Computed values

- ScNbO4 (P21), on the lattice of AlNbO4: PBEsol+U calculated direct band gap 3.068 eV [experiment: unstrained ScNbO4 (monoclinic wolframite-type, P2/c): band gap = 4.8 eV (powder, UV-vis diffuse reflectance)]
- lead titanium niobium oxide (Pb2TiNbO6) (No. 123): PBE+rVV10L DOS within ~0.2 eV of EF 0.229 states/eV per atom
- indium gallium aluminum phosphide (In4GaAlP6) (No. 8), uniaxially strained by +1.5% along [100]: DFT-PBEsol maximum distance from P to its first-shell neighbors 2.540 angstrom, mean transverse strain ε_trans -0.498 %
- Cu3Au3Sn2 intermetallic (No. 38): WC (remark: doubtful: it includes the strain energy of another functional's geometry) ΔEf 0.0 eV per atom
- barium ruthenium niobium oxide (Ba2RuNbO6) (No. 123), ε_biax = +3% in the (110) plane: LDA (VWN) magnetic moment per atom 0.1 μB per atom
- strontium lead titanium oxide (SrPbTi2O6) (No. 25): DFT-PBE isotropic shear modulus μ (Hill approximation) 38.53 GPa, aggregate Young's modulus Y (VRH) 94.69 GPa, Poisson's ratio νH in the Hill approximation 0.229, speed of sound (longitudinal, polycrystalline) 4.333 km/s, transverse sound velocity vt of the polycrystalline aggregate 2.571 km/s
- copper tin tungsten oxide (Cu2SnWO6) (No. 148): PET-MAD-S 1.6 (machine-learned potential) elastic stiffness coefficient c44 94.52 GPa, Poisson's ratio νH in the Hill approximation 0.321, speed of sound (longitudinal, polycrystalline) 6.225 km/s, transverse sound velocity vt of the polycrystalline aggregate 3.198 km/s, Debye temperature from elastic wave velocities 480.2 K
- SiGe (No. 194): WC atomic volume 18 Å³ per atom
- aluminum oxide (Al4O5) (No. 63): hybrid DFT (HSE06) calculated VBM–CBM gap 1.9 eV
- Heusler LuCu2In (Fm-3m), at 10 GPa: DFT-PBEsol DOS within ~0.2 eV of EF 0.324 states/eV per atom, mean carrier speed at the Fermi energy 7.021 10⁵ m/s
- lanthanum titanium bismuth oxide (La2TiBiO6) (No. 123): AM05+U calculated VBM–CBM gap 0.0 eV
- Zn2GeSiN4 (No. 7), ε_biax = +1.5% in the (010) plane: revPBE+D3(BJ) (remark: doubtful) hole eff. mass (directional harmonic avg.) 1.103 m₀
- Ru6GeSi (P4/mmm): DFT-PBE DOS within ~0.2 eV of EF 1.681 states/eV per atom, DOS spin polarization near EF -6.81 %, largest local magnetic moment (spin contribution) 0.279 μB
- niobium germanide (NbGe2) (No. 139), optimized from an Immm cell: DFT-PBEsol (remark: doubtful: it includes the strain energy of another functional's geometry) ΔEf -0.4 eV per atom [experiment: NbGe2 (P6222): formation enthalpy = -20.8 kcal/mol (298 K)]
- SnSiO4 (P2): MACE-MPA-0 (machine-learned potential) isotropic shear modulus μ (Hill approximation) 19.02 GPa, aggregate Young's modulus Y (VRH) 45.36 GPa, Poisson's ratio νH in the Hill approximation 0.193, speed of sound (longitudinal, polycrystalline) 3.685 km/s, transverse sound velocity vt of the polycrystalline aggregate 2.274 km/s, Debye temperature from elastic wave velocities 297.2 K
- Sn4S2SeTe (No. 6): DFT (LDA) (remark: doubtful: it includes the strain energy of another functional's geometry) ΔEf -0.4 eV per atom